DFT results

According to r2SCAN+rVV10, tetragonal La4SbSe3 [I4/mmm] has a shear modulus of 36 GPa and a Young modulus of 92 GPa.

According to r2SCAN+DMFT at 600 K with a fixed double counting, paramagnetic, orthorhombic Ge2Mo has a paramagnetic DMFT band gap of 0.0 eV, a correlation-induced mass enhancement calculated with DMFT of 1.10 and an instantaneous local moment from dynamical mean-field theory of 1.718 μB. Experimentally, Ge2Mo (phase not stated) has a band gap of 0 eV (metallic, no gap).

At the AFQMC on cohesion (against r2SCAN+rVV10) level, rhombohedral As2Cu3K3 [R-3m] shows an auxiliary-field quantum Monte Carlo correction to the cohesive energy of -0.26 eV atom⁻¹.

At the DFT-r2SCAN level, the (100) orthorhombic CaGe2Pt surface [Immm] shows a specific surface energy of 1.03 J/m^2.

At the DFT-HSE06 level, monoclinic AlLiNi3O5 [Cm] shows a computed Eg^dir of 5.10 eV, a crystallographic density Dx of 5.57 g/cm3 and a decomposition energy (negative if stable) of 38 meV per atom.

At the DFT-HSE06 level, NbV3O8 [Cm] shows a computed Eg^dir of 2.42 eV, a crystallographic density Dx of 4.28 g/cm3 and a decomposition energy (negative if stable) of 22 meV per atom.

According to PBEsol+DMFT at 600 K with a fixed double counting, HfTi2N2 [Immm] has a smaller of the magnetic-ion shares of the valence and conduction band edge states in DMFT, taken as 0 when no gap exists or a wide band sets it of 0.00 %.

According to DFT-r2SCAN, orthorhombic HfPt2Si [Cmcm] has a crystallographic density Dx of 15.63 g/cm3, a decomposition energy (negative if stable) of 13 meV per atom, a cohesive energy of 6.71 eV atom⁻¹ and a Fermi-level density of states of 0.35 per eV per atom.

According to DFT-r2SCAN, orthorhombic F4K2Sr [Pbam] has a K0 of 34 GPa.

At the DFT-r2SCAN level, ilmenite O3SnZn shows a high-frequency dielectric constant ε∞ (r2SCAN) of 4.25.

According to DFT-r2SCAN, rhombohedral AsB6 [R-3m] has a K0 of 191 GPa. In the lab, AsB6 (R-3m) shows a bulk modulus of 150 GPa (powder, 300 K, synchrotron X-ray diffraction in a diamond anvil cell).

According to HSEsol, monoclinic AuBi2Na2 [C2/m] has a magnetic moment of 0.00 μB/atom.

At the r2SCAN+rVV10 level, Ba2MgH6 [P-3m1] shows a magnetic moment of 0.00 μB/atom.

According to DFT-r2SCAN, orthorhombic LaPtY2 [Pnma] has a site magnetic moment (max.) of 0.08 μB, a magnetization of 0.08 T and a spin polarization ratio at the Fermi energy (absolute value) of 26 %.

According to r2SCAN+rVV10, trigonal Ca4H5N [P-3m1] has a cell volume per atom of 14.6 A^3/atom.

According to DFT-r2SCAN, monoclinic Br4GeSr4 [C2/m] has a magnetic moment of 0.00 μB/atom.